DFT results

At the DFT-PBE level, Al2CHf4O (P-3m1, trigonal) shows a density of states at the Fermi level of 0.436 states/eV per atom.
At the DFT (LDA) level, AuInTe2 (P-6m2, hexagonal) (pressure: 1 GPa) shows a density of states within about 0.4 eV of the Fermi level of 0.472 states/eV per atom.
At the WC level, zinc blende SZn (-2% [111] uniaxial strain) shows an energy relative to the unstrained cell of 2.876 meV/atom and a uniaxial stress, positive in tension of -2.397 GPa.
According to DFT-PBE, AlGaIn2S6 (P-6m2, hexagonal) (pressure: 2 GPa) has a lattice constant a of 3.973 Å, a lattice constant c of 15.34 Å, a density of 4.106 g/cm³, a mean distance to the nearest neighbour of 2.441 Å, a shortest distance from In to its first shell of neighbours of 2.662 Å and a longest distance from In to its first shell of neighbours of 2.668 Å.
At the mBJ level, Au2BiInO4 (P-3m1) shows a computed band gap of 1.34 eV.
According to MACE-MPA-0 (machine-learned potential), Rb4SnO4 (P-1) (+3% uniaxial strain along [100]) has an energy relative to the unstrained cell of 0.826 meV/atom and a uniaxial stress, positive in tension of -0.137 GPa.
At the DFT-r2SCAN level, Li2Ga (P63/mmc) (on the lattice of Ti2Ga) shows a computed band gap of 0.00 eV.
In the lab, unstrained CuInO2 (R-3m) shows a volume of 13.60 Å³/atom (diffraction). According to MACE-MPA-0 (machine-learned potential), 2H-CuInO2 ((0001)-plane biaxial strain: -1.2%) has a volume of 14.2 Å³ per atom.
At the DFT (LDA) level, GdRu2 (Fd-3m, cubic) ((001)-plane biaxial strain: +2.4%) shows a computed band gap of 0.00 eV.
According to DFT-r2SCAN, ordered Sn0.25Si0.75C (P-43m, cubic) has a lowest optical phonon at the zone centre (negative if imaginary) of 228.0 cm⁻¹, a mean electronic relative permittivity of 7.337, a long-wavelength refractive index (mean over directions) of 2.709 and a birefringence (extraordinary less ordinary index) of 0.000.
According to rSCAN, LaY2ScO6 (Cm) has a computed band gap of 3.79 eV.
At the PET-OMAD-S+D3(BJ) (machine-learned potential) level, ZrSn3S8 (R-3m) shows a shear modulus (Hill average) of 27.99 GPa, a Young's modulus (Hill average) of 69.50 GPa, an elastic constant C11 of 89.92 GPa, an elastic constant C12 of 26.92 GPa, an elastic constant C13 of 20.22 GPa and an elastic constant C33 of 89.42 GPa.